Compound	Space group	System	Method	Remark	Mean atomic volume [Å^3/atom]	experiment
Co2Ni3CuAl6	Cm	-4.5% uniaxial strain along [001]	EAM (force field)	-	13.3	-
InGaPAs	P3m1	-	GGA-PBEsol	-	24.0	-
Si2C3	Imma	at 3 GPa	MACE-MPA-0 (machine-learned potential)	doubtful: it relaxed to a cell whose proportions differ from the given one's by over 8%	9.2	-
NbMnCoAl	F-43m	-0.5% biaxial strain in the (001) plane	GGA-PBEsol	-	12.7	-
zinc-blende BP	F-43m	+1.6% biaxial strain in the (001) plane	PET-MAD-S 1.6 (machine-learned potential)	-	12.0	unstrained BP (F-43m): volume 11.68 Å³/atom (diffraction)
GaAlAsSb	P3m1	-0.5% biaxial strain in the (0001) plane	PET-MAD-S 1.6 (machine-learned potential)	-	25.9	-
Al3B5N4P4	Cm	-	PBE+D3(BJ)	-	11.7	-
Cu2O	Pn-3m	-	PBEsol+D3(BJ)	-	12.5	volume 12.96 Å³/atom (diffraction)
Zn2SSe	P-4m2	-	RPBE+D3	-	21.2	-
Ti3CuAl2	P2/m	+2% biaxial strain in the (001) plane	MACE-MPA-0 (machine-learned potential)	-	16.0	-
VSn2	P6422	-	GGA-PBE	-	19.9	VSn2 (Fddd): volume 20.24 Å³/atom (diffraction)
PdCu2In3	R3m	at 4 GPa	r²SCAN	-	18.4	-
W2Ta2Se7Te	P3m1	-	rev-vdW-DF2	-	21.9	-
Ge2SbGaTe5	P3m1	+0.5% biaxial strain in the (0001) plane	LDA	-	26.8	-
orthorhombic tridymite (silica)	C222_1	+1.5% uniaxial strain along [010]	MACE-MPA-0 (machine-learned potential)	-	16.0	unstrained SiO2 (C2221): volume 15.08 Å³/atom (diffraction)
VWO5	I4mm	-	r²SCAN	-	16.4	-